{"formula": "Sn5SiC4", "sg": "R3m", "xc": "r2SCAN+rVV10", "volume per atom [Å^3/atom]": 17.1}
{"formula": "monoclinic C6H5N3OS", "sg": "P21, no. 4", "xc": "PET-MAD-S 1.6+D3(BJ) (machine-learned potential)", "volume per atom [Å^3/atom]": 10.3, "observed": "volume 10.86 Å³/atom (diffraction)"}
{"formula": "tetragonal Ni4Al5", "sg": "I4/mmm, no. 139", "xc": "r2SCAN", "volume per atom [Å^3/atom]": 12.4}
{"formula": "monoclinic Lu2C2N4O", "sg": "C2/c, no. 15", "xc": "PET-OMAD-S (machine-learned potential)", "volume per atom [Å^3/atom]": 11.1}
{"formula": "orthorhombic SnSr3H2", "sg": "Cmcm, no. 63", "xc": "r2SCAN", "volume per atom [Å^3/atom]": 27.1}
{"formula": "tetragonal ordered GaTe0.5S0.5", "sg": "P4/mmm, no. 123", "case": "at a pressure of 4 GPa", "xc": "PET-OMAD-S (machine-learned potential)", "volume per atom [Å^3/atom]": 20.1}
{"formula": "Mg6MnAs2", "sg": "P-62c", "xc": "r2SCAN", "remark": "not the ground state", "volume per atom [Å^3/atom]": 20.3}
{"formula": "rhombohedral Ti3Si4C7", "sg": "R3m, no. 160", "xc": "r2SCAN", "volume per atom [Å^3/atom]": 11.5}
{"formula": "BaAg2GeSe3S", "sg": "Cm", "case": "-1.5% biaxial strain in the (010) plane", "xc": "PBEsol", "volume per atom [Å^3/atom]": 24.6}
{"formula": "orthorhombic SnGa4Sb2Te", "sg": "Fmm2, no. 42", "case": "under biaxial strain of +2.4% in the (001) plane", "xc": "r2SCAN+D3(BJ)", "volume per atom [Å^3/atom]": 29.7}
{"formula": "tetragonal GaCd2CuS4", "sg": "I-42m, no. 121", "xc": "PBEsol", "volume per atom [Å^3/atom]": 21.4}
{"formula": "NiAs-type IrSn", "sg": "P63/mmc", "xc": "PBEsol", "volume per atom [Å^3/atom]": 19.2, "observed": "volume 19.05 Å³/atom (diffraction)"}
{"formula": "triclinic C20H10N2", "sg": "P-1, no. 2", "case": "at a pressure of 6 GPa", "xc": "r2SCAN+D3(BJ)", "volume per atom [Å^3/atom]": 8.0, "observed": "C20H10N2 (P-1) at ambient pressure: volume 10.24 Å³/atom (100 K, diffraction)"}
{"formula": "triclinic HfPbRb2Se4", "sg": "P1, no. 1", "xc": "PET-MAD-S 1.6 (machine-learned potential)", "volume per atom [Å^3/atom]": 30.4}
{"formula": "Y4V3GaO12", "sg": "P-1", "xc": "PBEsol", "volume per atom [Å^3/atom]": 10.9}
{"formula": "orthorhombic ordered TiMo0.5W0.5Ag3Al3", "sg": "Fmmm, no. 69", "case": "-1.2% [010] uniaxial strain", "xc": "PET-OMAD-S (machine-learned potential)", "volume per atom [Å^3/atom]": 15.9}
{"formula": "tetragonal Ti2Sr2P2OF2", "sg": "I4/mmm, no. 139", "xc": "r2SCAN", "volume per atom [Å^3/atom]": 17.0}
{"formula": "rock-salt InAs", "sg": "Fm-3m", "xc": "HSEsol", "volume per atom [Å^3/atom]": 22.2, "observed": "InAs (F-43m): volume 27.79 Å³/atom (diffraction)"}
{"formula": "C8H7NTe2", "sg": "P21", "xc": "rVV10", "volume per atom [Å^3/atom]": 13.0}
{"formula": "monoclinic Ti2BiNaO6", "sg": "C2/c, no. 15", "xc": "PBEsol", "volume per atom [Å^3/atom]": 15.3}
{"formula": "cubic GeAs2", "sg": "Pa-3, no. 205", "xc": "PET-OMat-S (machine-learned potential)", "volume per atom [Å^3/atom]": 21.8}
{"formula": "rocksalt CaO", "sg": "Fm-3m, no. 225", "case": "+2.4% [110] uniaxial strain", "xc": "r2SCAN+rVV10", "volume per atom [Å^3/atom]": 14.0, "observed": "unstrained CaO (Fm-3m): volume 13.95 Å³/atom (298 K, diffraction)"}
{"formula": "Co2Al2Sn", "sg": "P-3m1", "xc": "PET-OMat-S (machine-learned potential)", "volume per atom [Å^3/atom]": 15.1}
{"formula": "orthorhombic ordered Sn0.25Ge0.75S", "sg": "Pmmm, no. 47", "case": "at a pressure of 0.5 GPa", "xc": "PBEsol", "volume per atom [Å^3/atom]": 20.1}